First-principles data

According to DFT-r2SCAN, SiSn (space group P3m1) has a mean atomic volume of 27 Å³ per atom.
According to rVV10, C12H14N4O6Zn (space group P-1) has a mean atomic volume of 9 Å³ per atom. Experimentally, C12H14N4O6Zn (P-1) has a volume of 9.92 Å³/atom (293 K, diffraction).
According to MACE-MPA-0+D3(BJ) (machine-learned potential), Al2CdO6Sn (space group P-3m1) (-2% biaxial strain in the (0001) plane) has a mean atomic volume of 12 Å³ per atom.
At the DFT-r2SCAN level, InGa3Al4P8 (space group R3m) shows a mean atomic volume of 21 Å³ per atom.
According to DFT-r2SCAN, BaF2 (space group P4/nmm) has a mean atomic volume of 18 Å³ per atom. Experimentally, BaF2 (Fm-3m) has a volume of 19.86 Å³/atom (diffraction).
At the PET-MAD-S 1.6 (machine-learned potential) level, Ag3FrRb2Sb2 (space group R-3m) shows a mean atomic volume of 36 Å³ per atom.
According to optPBE-vdW, BeHg4Te5 (space group I-4) (+1.6% biaxial strain in the (001) plane) has a mean atomic volume of 34 Å³ per atom.
At the r2SCAN+rVV10 level, Re3Se2Te4 (space group P-6m2) shows a mean atomic volume of 25 Å³ per atom.
At the DFT-r2SCAN level, AgSb2U (space group P4/nmm) shows a mean atomic volume of 25 Å³ per atom.
According to rVV10, C7H6N2S8 (space group C2) has a mean atomic volume of 14 Å³ per atom.
According to r2SCAN+D3(BJ), Nb2Se6Ti (space group C2/m) has a mean atomic volume of 22 Å³ per atom.
According to DFT-HSE06, rutile O2Sn has a mean atomic volume of 12 Å³ per atom. Experimentally, it has a volume of 11.92 Å³/atom (diffraction).